Benchmark for inverse perovskite Ba3PbO

Lattice constant a. Experiment gives 5.459 Å (diffraction) and 5.489 Å (single crystal, 295 K, single-crystal X-ray diffraction). Calculations give 5.553 Å with PBE, 5.428 Å with PBEsol and 5.486 Å with r²SCAN.

Volume. In the lab it is 32.54 Å³/atom (diffraction). Calculations give 33.97 Å³/atom with PBE, 31.47 Å³/atom with PBEsol+D3, 33.45 Å³/atom with rSCAN, 33.08 Å³/atom with r²SCAN, 33.4 Å³/atom with optB88-vdW, 33.01 Å³/atom with HSE06, 32.19 Å³/atom with vdW-DF-cx, 31.99 Å³/atom with PBEsol, 33.89 Å³/atom with MACE-MPA-0 (machine-learned potential), 32.67 Å³/atom with revTPSS, 32.02 Å³/atom with PET-OMAD-S (machine-learned potential), 33.35 Å³/atom with mBEEF, 30.87 Å³/atom with LDA and 32.56 Å³/atom with r2SCAN+D3(BJ).